| Crystal | Space group | Case | measured | Theory | Mean atomic volume [Å3/atom] |
|---|---|---|---|---|---|
| wurtzite AlN | P63mc | at 6 GPa | AlN (P63mc) at ambient pressure: volume = 10.43 Å³/atom (diffraction) | r2SCAN | 10 |